Calculated properties

cobalt(III) phosphate (CoPO<sub>4</sub>) (P3<sub>1</sub>21) | DFT (r2SCAN) | computed least direct gap: 0.75 eV
antifluorite dilithium selenide | hybrid DFT (HSE06) | formation energy: -1.39 eV/atom [lab value: formation enthalpy -96 kcal/mol (298 K)]
Fe2BS (P63/mmc), double counting: fixed, kelvin: 600 | PBEsol+DMFT at 600 K with a fixed double counting, paramagnetic | paramagnet's gap by DMFT: 0.0 eV | mass enhancement by DMFT: 2.8 | electronic heat capacity coefficient γ by DMFT, per formula unit: 100.7 mJ/(mol K²) | paramagnet's largest lasting local moment along one axis by DMFT: 1.3 μB | largest instantaneous local moment along one axis by DMFT: 2.08 μB
Rb<sub>2</sub>OsNbO<sub>6</sub> (Fm-3m) | DFT (r2SCAN) | formation energy: -2.03 eV/atom
WCoSi (Pnma) | r²SCAN+rVV10 | largest atomic moment: 0.29 μB | magnetisation: 0.00 T | size of the spin polarisation at Fermi level: 0.0 % | lead of parallel spins over the best other order: -1 meV per magnetic atom
NbMnSi (P-62m) | DFT (r2SCAN) | largest atomic moment: 2.82 μB | magnetisation: 0.00 T | size of the spin polarisation at Fermi level: 0.0 % | lead of parallel spins over the best other order: -80 meV per magnetic atom
MnBrCl (Pmn2<sub>1</sub>) | hybrid DFT (HSE06) | computed band gap: 4.26 eV
LiLuIn (P6<sub>3</sub>/mmc) | DFT (r2SCAN) | shear modulus: 34 GPa | Young's modulus: 83 GPa
NaZr<sub>2</sub>VSe<sub>4</sub> (R-3m) | r²SCAN+rVV10 | magnetic moment: 0.00 μB/atom
WSe2 (P63/mmc) | DFT-PBE | volume: 24.3 Å³/atom [lab value: volume 20.26 Å³/atom (diffraction)]
InTaS2 (P63/mmc) | r²SCAN+rVV10 | volume: 20.1 Å³/atom
MoP<sub>2</sub>O<sub>7</sub> (Pa-3) | r²SCAN+U | density: 3.15 g/cm³